First-principles data

| Compound | Space group | System | Functional | Remark | Result | experimental value |
|---|---|---|---|---|---|---|
| SnRuCa | P4/nmm, No. 129 | - | DFT (PBEsol) | - | lowest q = 0 optical phonon frequency ν_opt (minus sign if imaginary) 90.52 cm^-1 | - |
| MoNbTi2N4 | P-6m2, No. 187 | - | PET-OMAD-S (machine-learned potential) | - | bulk elastic modulus 293 GPa | - |
| D03 Fe3Ge | - | uniaxial strain ε = -2.4% along [111] | DFT (r2SCAN) | without LO-TO splitting | ω_max(Γ) 310 cm^-1 | - |
| CaNiAgSi2 | I-4m2 | on the lattice of CaNiCuSi2 | hybrid DFT (HSE06) | - | calculated bandgap energy 0.00 eV | - |
| TaSc2LiO6 | R3, No. 146 | biaxial ε∥ = +2.25%, (0001) plane | DFT (PBEsol) | without LO-TO splitting | ω_max(Γ) 716 cm^-1 | - |
| GaVO4 (gallium vanadate) | I41/amd, No. 141 | fixed ScVO4 cell | DFT (r2SCAN) | - | lowest q = 0 optical phonon frequency ν_opt (minus sign if imaginary) -97.26 cm^-1; mean clamped-ion dielectric constant 5.008; mean long-wavelength refractive index 2.238; birefringence Δn (ne − no) 0.053 | - |
| CaYNO | P4/mmm | - | SCAN | - | formation energy -2.62 eV/atom | - |
| Ruddlesden-Popper ZrBa2O4 | - | at p = 3 GPa | DFT (LDA) | - | V/N 15.9 Å3/atom | ZrBa2O4 (I4/mmm) at ambient pressure: volume = 17.16 Å³/atom (diffraction) |
| NiCoLaAs2 | I-4m2, No. 119 | - | hybrid DFT (HSE06) | doubtful | polycrystalline shear modulus in the Voigt-Reuss-Hill approximation 42.17 GPa; modulus of elasticity (Hill average) 110.4 GPa; elastic constant C11 198.6 GPa; elastic constant C12 41.91 GPa; elastic constant C13 76.51 GPa; elastic constant C33 105.1 GPa | - |
| AlBNP | P3m1, No. 156 | uniaxial strain ε = -2% along [1-100] | DFT (PBEsol) | - | calculated bandgap energy 0.87 eV | - |
| CuAu2SiTe4 | I-4, No. 82 | - | PET-OMat-S (machine-learned potential) | - | bulk elastic modulus 54 GPa | - |
| In2Ga2AlAs5 | I-4m2 | +0.8% biaxial strain in the (001) plane | DFT (PBEsol) | - | E_strain 0.908 meV/atom; average in-plane normal stress (+ tensile, − compressive) 0.727 GPa | - |
| Al2Cu3Ag2 | C2/m, No. 12 | uniaxial strain ε = -3% along [001] | DFT (PBEsol) | doubtful: it relaxed to a cell whose proportions differ from the given one's by over 8%; without LO-TO splitting | ω_max(Γ) 278 cm^-1 | - |
| MoV2O8 | Cmm2, No. 35 | - | hybrid DFT (HSE06) | - | calculated bandgap energy 2.23 eV | - |
| Sn3Se4Te2 | P-3m1, No. 164 | fixed Pt3Se4Te2 cell | N12-SX | - | calculated bandgap energy 0.00 eV | - |
| Al2RuTi | Fm-3m, No. 225 | - | DFT (PBEsol) | - | calculated bandgap energy 0.00 eV | - |